Simulation summary

As measured, unstrained TiH2 (Fm-3m) has a resistivity of 71 μΩ cm (polycrystal, 298 K, AC impedance at 10 Hz). At the r²SCAN level, TiH2 (I4/mmm) (on the lattice of ZrH2) shows a room-temperature resistivity of 40.6 μΩ·cm.